intermetallic Nb2Ru7 (C2/m)
functional: DFT (r2SCAN)
average volume per atom: 15 Å^3/atom

WTa2S2Te4 (P3m1)
functional: vdW-DF-cx
remark: doubtful: it includes the strain energy of another functional's geometry
formation energy per atom: -0.4 eV per atom

intermetallic IrIn2 (Fm-3m)
functional: DFT-PBEsol
near-Fermi-level density of states (DOS, window half-width ≈ 0.2 eV): 0.487 states/eV per atom
mean carrier speed at the Fermi energy: 8.338 10⁵ m/s
VRH shear modulus G: 35.05 GPa
VRH Young's modulus: 96.07 GPa
elastic constant C11: 168.4 GPa
elastic constant C12: 101.5 GPa

monoclinic WO3 (P21/c)
functional: r²SCAN+SOC
remark: doubtful
mh* (harmonic average over directions): 1.777 m_0

potassium uranium copper sulfide (KUCuS3) (Cmcm), uniaxially strained by +1% along [001]
functional: DFT-PBEsol
near-Fermi-level density of states (DOS, window half-width ≈ 0.4 eV): 0.957 states/eV per atom
spin polarization near EF: 97.30 %
largest local spin magnetic moment μ_spin: 1.781 Bohr magnetons
strain-induced change in total energy: 0.772 meV per atom
σ (uniaxial, tension positive): 1.093 GPa

Sn2N2BrI (Pmm2)
functional: DFT (LDA)
average electron effective mass: 0.13 m_0

indium gallium aluminum oxide (InGaAl2O6) (Cm)
functional: r²SCAN+D3(BJ)
average electron effective mass: 0.31 m_0

ZrTi2GeO8 (Cm), at p = 10 GPa
functional: DFT-PBEsol
remark: doubtful
mh* (harmonic average over directions): 4.284 m_0

Ge2BiO3 (C2/m)
functional: hybrid DFT (HSE06)
computed band gap: 0.0 eV

rock-salt HgSe (Fm-3m)
functional: vdW-DF3-opt1
average volume per atom: 23 Å^3/atom
experiment: HgSe (F-43m): volume 28.15 Å³/atom (diffraction)

In2SnGeGa2Se6 (Amm2), (001) in-plane biaxial strain of +2.25%
functional: DFT (r2SCAN)
average volume per atom: 24 Å^3/atom

gold silver indium antimonide (Au3AgIn3Sb2) (I-4m2), (110) in-plane biaxial strain of -3%
functional: DFT (r2SCAN)
average volume per atom: 24 Å^3/atom

tantalum thallium sulfide (Ta3Tl2S6) (R32)
functional: hybrid DFT (HSE06)
formation energy per atom: -1.1 eV per atom

Ga2Al3AsSb4 (Cm), uniaxially strained by +1% along [010]
functional: DFT (r2SCAN)
computed band gap: 0.8 eV

SiH3F (P21/c), +0.75% shear, axes [001] and [010]
functional: HSE06+D3
computed direct gap Eg,dir: 7.633 eV
strain-induced change in total energy: -0.154 meV per atom
τ_shear: 0.015 GPa

C6N12O16 (P21/c), at p = 2 GPa
functional: HSE06+D3
lattice constant a: 9.298 angstrom
b: 9.196 angstrom
c: 8.754 angstrom
mass per unit volume: 2.243 g/cm³
mean nearest-neighbour distance: 1.247 angstrom
shortest N–X distance (X in the first shell): 1.200 angstrom
experiment: C6N12O16 (P21/c): a = 9.667, b = 9.63, c = 9.056 Å (single crystal, 298 K, single-crystal X-ray diffraction, on the paper's own axes)

vanadium tantalum germanide (VTaGe) (I4/mmm)
functional: DFT (r2SCAN)
formation energy per atom: -0.1 eV per atom

Pt3Ni4 (Immm), spins alternating (110) planes
functional: DFT (r2SCAN)
computed band gap: 0.0 eV

intermetallic TiNi4Al5 (P4/mmm), (001) in-plane biaxial strain of +2%
functional: SevenNet-0 (machine-learned potential)
average volume per atom: 13 Å^3/atom

intermetallic Pt2NiAgAl6 (P3m1)
functional: MACE-MPA-0 (machine-learned potential)
elastic constant C44: 60.33 GPa
Poisson's ratio νH in the Hill approximation: 0.299
longitudinal acoustic velocity (polycrystalline average): 5.312 km/s
polycrystalline transverse sound velocity: 2.845 km/s
elastic Debye temperature θD: 375.9 K

intermetallic CaAuGa6 (P4/mmm), at p = 20 GPa
functional: DFT-PBEsol
average volume per atom: 16 Å^3/atom

CBr4 phase II, at p = 4 GPa
functional: DD-RSH-CAM
computed band gap: 4.4 eV

Pd3TiTeSe7 (Cm), lattice parameters set to Pt3TiTeSe7 values
functional: HSE06+D3(BJ)
computed band gap: 0.0 eV

barium strontium niobium oxide (BaSrNb4O12) (P2/m), +2.4% (100) biaxial strain, out-of-plane dimension fixed
functional: AM05
computed direct gap Eg,dir: 3.030 eV
experiment: unstrained Ba0.5Sr0.5Nb2O6 (alloy, P4bm): smallest direct gap 4.4 eV (photoelectrolysis quantum efficiency)

SnGeSi4N8 (Pm), -1% uniaxial strain along [100]
functional: DFT-PBEsol
average electron effective mass: 0.43 m_0

Sr4Ir4Ga2SiGe (I4mm)
functional: PET-OMAD-S (machine-learned potential)
average volume per atom: 23 Å^3/atom

intermetallic Nb6V5Ni (Immm)
functional: DFT-PBEsol
near-Fermi-level density of states (DOS, window half-width ≈ 0.4 eV): 1.268 states/eV per atom

V3Cr5 (Im-3m)
functional: DFT (r2SCAN)
average volume per atom: 12 Å^3/atom

intermetallic NbRu4Al3 (Cmmm), (100) in-plane biaxial strain of +0.8%
functional: DFT (r2SCAN)
lattice constant a: 5.998 angstrom
b: 12.16 angstrom
c: 3.084 angstrom
mass per unit volume: 8.537 g/cm³
mean nearest-neighbour distance: 2.622 angstrom
shortest Nb–X distance (X in the first shell): 2.668 angstrom

α-N (Pa-3), uniaxially strained by -1.2% along [110]
functional: TASK
average electron effective mass: 2.29 m_0

GdSH (P4/nmm), at p = 4 GPa
functional: DFT (r2SCAN)
largest local spin magnetic moment μ_spin: 6.768 Bohr magnetons

barium iron hydride (Ba2FeH6) (Fm-3m)
functional: hybrid DFT (HSE06)
average volume per atom: 13 Å^3/atom